{"formula": "anhydrite (anhydrous calcium sulfate)", "case": "(010) plane strained biaxially by -3%", "xc": "LDA", "theoretical minimum direct band gap [eV]": 6.820}
{"formula": "SiC (carborundum)", "sg": "P63mc", "case": "(0001) plane strained biaxially by -0.8%", "xc": "HSE06@PBE", "theoretical minimum direct band gap [eV]": 4.133, "experimental value": "unstrained SiC (cubic, F-43m): smallest direct gap 6.0 eV (300 K)"}
{"formula": "cubic lead(II) zirconate", "sg": "Pm-3m", "xc": "PBEsol", "theoretical minimum direct band gap [eV]": 2.370}
{"formula": "PbSnO3 (lead metastannate)", "sg": "Amm2", "xc": "PBE0", "theoretical minimum direct band gap [eV]": 4.295, "experimental value": "PbSnO3 (Fd-3m): band gap 2.8 eV (powder, UV-vis diffuse reflectance)"}
{"formula": "ZnSe (zinc monoselenide)", "xc": "GW (G0W0@PBE)", "theoretical minimum direct band gap [eV]": 1.849, "experimental value": "band gap 2.8 eV (bulk)"}
{"formula": "Cd6S5Se", "sg": "Cm", "case": "(001) plane strained biaxially by +2%", "xc": "HSE06@PBE", "theoretical minimum direct band gap [eV]": 1.840}
{"formula": "LaLuAl2O6", "sg": "P21/c", "xc": "HSE03", "theoretical minimum direct band gap [eV]": 4.585}
{"formula": "ZrTiN2O", "sg": "Cc", "xc": "PBE", "theoretical minimum direct band gap [eV]": 1.845}
{"formula": "AlOCl (aluminum chloride oxide)", "sg": "Pmmn", "case": "[100] axis strained uniaxially by +1%", "xc": "PBE+D2", "theoretical minimum direct band gap [eV]": 5.969}
{"formula": "B2Te5", "sg": "I4/m", "xc": "r2SCAN", "theoretical minimum direct band gap [eV]": 1.328}
{"formula": "InAlAsP", "sg": "Pmm2", "case": "-1% uniaxial strain along [100]", "xc": "PBE0@PBE", "theoretical minimum direct band gap [eV]": 2.205}
{"formula": "willemite-II Si3N4", "sg": "I-43d", "xc": "revPBE+D3(BJ)", "theoretical minimum direct band gap [eV]": 4.295, "experimental value": "Si3N4 (Fd-3m): band gap 5.05 eV"}
{"formula": "wurtzite aluminium arsenide", "sg": "P63mc", "case": "lattice parameters set to GaAs values", "xc": "GW (G0W0@LDA)", "theoretical minimum direct band gap [eV]": 2.321, "experimental value": "unstrained AlAs (phase not stated): smallest direct gap 3.05 eV (4 K)"}
{"formula": "GeZn2O3", "sg": "P3m1", "case": "on the lattice of CdZn2O3", "xc": "LDA", "theoretical minimum direct band gap [eV]": 1.213}
{"formula": "ordered Hf0.5Zr0.5O2", "sg": "P21/m", "case": "(010) plane strained biaxially by -1.5%", "xc": "HSE06@PBE", "theoretical minimum direct band gap [eV]": 6.261}
{"formula": "AlNbO4", "sg": "Pbcn", "xc": "PBE0", "theoretical minimum direct band gap [eV]": 5.106}